Calculated properties

| formula | symmetry | system | method | remark | result | observed |
|---|---|---|---|---|---|---|
| Ta2Mo2S5Te3 | Cm | Cl substituting for S (site 3 of 5), 1 in 10 | PBE+D3(BJ) | doubtful | density of states N(E) averaged over approximately EF ± 0.4 eV 0.363 states/eV per atom | - |
| YSc2InAlN5 | Imm2, orthorhombic | (0 1 0)-oriented surface, 6.9 Å thick film | DFT-r2SCAN | - | specific surface energy 1.0 J/m² | - |
| WVS2Se2 | P3m1 | neutral Se-on-W antisite, 24-atom cell | HSEsol | - | total magnetic moment per cell 3.99 μ_B; largest atomic spin magnetic moment 1.016 μ_B | - |
| Na3LiCr2O8 | Amm2 | - | DFT-PBEsol | - | mass density 2.770 g/cm³; mean NN distance 1.818 angstrom; cell parameter a 6.828 angstrom; lattice parameter b 5.940 angstrom; cell parameter along the c axis 9.102 angstrom; average distance from Na to its 4 nearest neighbors 2.344 angstrom | - |
| Ni3Zn3Ge2 | Pmm2, orthorhombic | Si incorporated on the Ge sublattice (site 1 of 2), x_Si = 25% | DFT-r2SCAN | - | cell parameter a 4.249 angstrom; lattice parameter b 5.303 angstrom; cell parameter along the c axis 4.443 angstrom; average distance from the impurity site to the 12 nearest atoms 2.570 angstrom; ΔV/V (per-atom volumes) -1.386 % | - |
| Zn5S3Te2 | C2, monoclinic | - | DFT-PBEsol | - | smallest interatomic separation 2.333 angstrom | - |
| Sn2Pt2S7Se | P3m1, trigonal | neutral Sn vacancy (next to 6 S), supercell size: 36 atoms | PBE+D3(BJ) | doubtful: the moment doesn't fit the electron count, so bands are partly filled on this k-mesh | computed occupied-unoccupied gap 0.000 eV | - |
| Ta3Nb2N5 | Amm2, orthorhombic | S incorporated on the N sublattice (site 2 of 5), x_S = 20% | LAK | - | density of states N(E) averaged over approximately EF ± 0.4 eV 0.213 states/eV per atom | - |
| BVCGe | R3m, rhombohedral | 2D slab, 2 layers thick | PBE+D3(BJ) | - | mean NN distance 1.955 angstrom; z_max − z_min of the atomic positions 11.60 angstrom; average spacing between neighboring layers 7.367 angstrom | - |
| BaSeS3 | P21/m, monoclinic | (0 0 1)-oriented surface, 13.6 Å thick film | DFT-PBEsol | - | valence band maximum below the vacuum level 4.9 eV | - |
| MgTe3 | P-421m, tetragonal | - | DFT-r2SCAN | - | computed lowest direct bandgap 1.231 eV | - |
| AuCuSn2 | P-3m1, trigonal | (10-10)-oriented surface, 3.7 Å thick film | PBE+D3 | - | density of states N(E) averaged over approximately EF ± 0.2 eV 0.540 states/eV per atom | - |
| α-Ge3N4 | - | O incorporated on the N sublattice (site 3 of 4), 1/16 substitution | DFT-PBE | doubtful | ΔE_sub -0.7 eV | - |
| Ga3AlP2As2 | Cm, monoclinic | (0 1 0)-oriented surface, 5.9 Å thick film | DFT-PBE | - | valence band maximum below the vacuum level 5.3 eV | - |
| ZrSSe | - | 2D slab | r2SCAN+rVV10 | doubtful | E_vac − E_CBM 5.1 eV | - |
| FeSe | P4/nmm, tetragonal | 2D slab, 3 layers thick | DFT (LDA) | doubtful | density of states N(E) averaged over approximately EF ± 0.2 eV 0.746 states/eV per atom | - |
| Y3InP4 | Pm-3m, cubic | neutral Y on the In site, supercell size: 32 atoms | LAK | - | density of states N(E) averaged over approximately EF ± 0.4 eV 0.063 states/eV per atom | - |
| ZrSnSe4 | C2/m, monoclinic | - | PBE+D3(BJ) | - | average volume per atom 25 Å³/atom | - |
| ilmenite CdSnO3 | - | - | MACE-MPA-0 (machine-learned potential) | - | average volume per atom 14 Å³/atom | - |
| LiMgPdHg | F-43m, cubic | - | rev-vdW-DF2 | - | density of states N(E) averaged over approximately EF ± 0.4 eV 0.331 states/eV per atom | - |
| Zr3TiN4 | Pm-3m, cubic | neutral Zr vacancy, supercell size: 32 atoms | rVV10 | - | density of states N(E) averaged over approximately EF ± 0.4 eV 0.389 states/eV per atom | - |
| Pt3S2Se4 | P3m1, trigonal | neutral Pt vacancy (site 2 of 3), relative to the pure elements, supercell of 36 atoms | PBE+D3(BJ) | - | defect formation enthalpy ΔHf 2.8 eV | - |
| antifluorite Mg2Ge | Fm-3m, cubic | - | HSEsol | - | computed bandgap energy 0.5 eV | band gap 0.57 eV (CaF2 type, indirect, optical) |
| HfZrTiN3 | P3m1 | neutral N vacancy (next to 3 Ti and 3 Zr), 24-atom cell | DFT-PBE | - | average outward movement of the atoms coordinating the defect site 0.067 angstrom; displacement d_max of the most displaced host atom 0.100 angstrom | - |
| WMoS2Se2 | Cm, monoclinic | 2D slab, 2 layers thick | r2SCAN+D3(BJ) | - | cleavage energy Ecl 0.5 J/m² | - |
| AuCu3-type LuGa3 | - | (1 1 1)-oriented surface, 12.0 Å thick film | DFT-r2SCAN | - | density of states N(E) averaged over approximately EF ± 0.2 eV 0.325 states/eV per atom | - |
| Sn3Ge | Cc, monoclinic | - | DFT-r2SCAN | - | average volume per atom 29 Å³/atom | - |
| Cu2CaO2 | I41/amd | N substituting for O, 12.5% N | DFT-PBE | - | cell parameter along the c axis 9.606 angstrom; average distance from the impurity site to the 2 nearest atoms 1.838 angstrom; ΔV/V (per-atom volumes) -0.107 % | - |
| zinc-blende GaP | F-43m | (110) surface, 9.6 Å film | DFT-PBEsol | - | E_vac − E_CBM 4.5 eV | electron affinity 3.74 eV ((110) face, photoemission ionisation energy less the band gap) |
| Al2SeS | Pmn21, orthorhombic | - | HSE06@PBE | - | computed lowest direct bandgap 2.479 eV | - |
| Li3Ag | P63/mmc, hexagonal | (0001)-oriented surface, 11.6 Å thick film | WC | - | density of states N(E) averaged over approximately EF ± 0.2 eV 0.492 states/eV per atom | - |
| SnGeSeTe | R3m, rhombohedral | (11-20)-oriented surface, 6.3 Å thick film | HSE03 | - | valence band maximum below the vacuum level 4.7 eV | - |